When the neutral C interstitial (Cᵢ) in tetragonal BaIr₂B₂ (I4/mmm) (25 atoms/cell) is calculated with BLYP, the near-Fermi-level density of states (DOS, window half-width ≈ 0.4 eV) is 0.318 states/eV per atom.
When monoclinic BaNbP₂O₈ (C2/m) is calculated with r2SCAN, the near-Fermi-level density of states (DOS, window half-width ≈ 0.4 eV) is 0.432 states/eV per atom.
We ran r2SCAN on a neutral Mg monovacancy (V_Mg) in trigonal CaMgZn₂Al₂ (P3̄m1) (36 atoms/cell) and found that its near-Fermi-level density of states (DOS, window half-width ≈ 0.4 eV) is 0.374 states/eV per atom.
We ran TM on a two-dimensional structure of FeOCl-type ZrNCl (2 monolayers) and found that its direction-averaged hole mass mh (harmonic mean) is 0.467 m₀.
We ran PBEsol on cubic Ti₄CuAg₁₁ (Pm3̄m) and found that its near-Fermi-level density of states (DOS, window half-width ≈ 0.4 eV) is 0.784 states/eV per atom.
We ran PBEsol on Si substituting for Bi (Si_Bi) in tetragonal InBi (P4/nmm) (dopant: Si, 12.5%) and found that its lattice parameter a is 4.846 Å, its length of lattice vector c is 4.792 Å, its average distance from the dopant site to its 4 nearest neighbors is 2.861 Å and its change in cell volume per atom is -3.605 %.
When monoclinic InGaAl₈As₄Sb₆ (Pm) is calculated with r2SCAN, the avg. distance from In to its 4 NNs is 2.749 Å and the avg. distance from Ga to its 4 NNs is 2.618 Å.
We ran r2SCAN on monoclinic InGaAlP₃ (Pm) and found that its lattice parameter a is 6.881 Å, its unit-cell parameter b is 3.960 Å and its length of lattice vector c is 9.714 Å.
We ran BLYP on a neutral Ca vacancy (site 2 of 2) in SrCa4S5 (C2/m) (30-atom cell, from the pure elements) (remark: doubtful: it includes the strain energy of another functional's geometry) and found that its formation energy is 7.27 eV.
When cubic CsBaIrH₆ (F4̄3m) is calculated with r2SCAN, the average volume per atom is 16.3 A^3/atom.
We ran SevenNet-0 (machine-learned potential) on BiInO3 (Pnma) and found that its average volume per atom is 14.3 A^3/atom. Measurements on it find a volume of 13.99 Å³/atom (diffraction).
We ran r2SCAN on rhombohedral InGa₄P₅ (R3m) and found that its calculated Eg^dir is 1.541 eV.
We ran PET-OMat-S (machine-learned potential) on Sc5Sb3PSe (Cm) and found that its average volume per atom is 23.2 A^3/atom.
When monoclinic La₂AgZn (Pm) is calculated with BEEF-vdW, the near-Fermi-level density of states (DOS, window half-width ≈ 0.4 eV) is 1.271 states/eV per atom.
We ran HSE06 on a (110)-oriented surface of monoclinic Ba₈Pt₃Pd₂ (C2/m) (thickness t = 7.6 Å) and found that its calculated energy band gap is 0.00 eV.
When a two-dimensional structure of monoclinic TlHCl₂ (P2₁/m) (1 layer thick) is calculated with HSE06, the calculated Eg^dir is 4.322 eV.
We ran r2SCAN on orthorhombic Zr₆FeCo₅ (Cmmm) and found that its lattice parameter a is 4.540 Å, its unit-cell parameter b is 13.62 Å, its length of lattice vector c is 6.401 Å, its density ρ is 7.534 g/cc, its avg. NN distance rNN is 2.770 Å and its shortest interatomic distance d_min is 2.763 Å.
When Ca substituting for Sc (Ca_Sc) (site 2 of 2) in monoclinic YSc₄In₃N₈ (P2/m) (1/12 substitution) is calculated with optB88-vdW (remark: doubtful: it includes the strain energy of another functional's geometry), the substitution energy E_sub is 2.73 eV.
When Te substituting for Se (Te_Se) (site 2 of 5) in triclinic KSn₂Se₄ (P1) (1/16 substitution) is calculated with r2SCAN, the lattice parameter a is 6.527 Å, the unit-cell parameter b is 7.615 Å, the length of lattice vector c is 10.15 Å, the average distance from the dopant site to its 2 nearest neighbors is 2.791 Å and the change in cell volume per atom is 1.147 %.
We ran HSE06 on monoclinic Y₅Ge₄ (C2/m) and found that its calculated energy band gap is 0.00 eV.
We ran HSE06 on a neutral Ca self-interstitial (Caᵢ) in monoclinic CaMg₈Al₄ (C2/m) (26 atoms/cell) and found that its near-Fermi-level density of states (DOS, window half-width ≈ 0.4 eV) is 0.369 states/eV per atom.
When tetragonal AgGa₂AsTe₂ (I4̄m2) is calculated with PBEsol (remark: doubtful: it relaxed to a cell whose proportions differ from the given one's by over 8%), the incompressibility is 55 GPa.
We ran MACE-MPA-0 (machine-learned potential) on orthorhombic Ba₅S₄Te (Immm) and found that its average volume per atom is 35.8 A^3/atom.
When a (001)-oriented surface of tetragonal Sc₂TiNbGe₂ (P4̄m2) (thickness t = 7.3 Å) is calculated with LDA, the vacuum work function is 3.04 eV.
We ran HISS on monoclinic Ni₆SnSe₂ (Cm) and found that its near-Fermi-level density of states (DOS, window half-width ≈ 0.4 eV) is 0.365 states/eV per atom.
When a neutral Se antisite on the Te site (Se_Te) (site 1 of 4) in trigonal Mo₂VSe₂Te₄ (P3m1) (pure-element reservoirs, 36-atom supercell) is calculated with r2SCAN (remark: doubtful: it includes the strain energy of another functional's geometry), the formation energy is -0.72 eV.
We ran PBEsol on a (101̄0)-oriented surface of hexagonal GdPdSb (P6₃mc) (thickness t = 7.9 Å) and found that its magnetic moment per atom is 2.34 μ_B/atom.
We ran PBEsol on a (010)-oriented surface of orthorhombic W₄Mo₄Cr (Fmmm) (thickness t = 4.7 Å) and found that its surface energy γ is 3.70 J/m².
When Hf substituting for Sc (Hf_Sc) in cubic LaScNi₄ (F4̄3m) (1/4 substitution) is calculated with MACE-MPA-0 (machine-learned potential), the substitution energy E_sub is 0.45 eV.
We ran PET-OMat-S (machine-learned potential) on orthorhombic Y₂ZrCo₂ (Immm) and found that its heat of formation is -0.23 eV/atom.
When Sc5As4Se (I4/m) is calculated with PBEsol, the heat of formation is -1.52 eV/atom.
When B substituting for In (B_In) in zinc-blende InAs (F4̄3m) (dopant: B, 6.25%) is calculated with r2SCAN, the lattice parameter a is 6.022 Å, the average distance from the dopant site to its 4 nearest neighbors is 2.169 Å and the change in cell volume per atom is -4.191 %.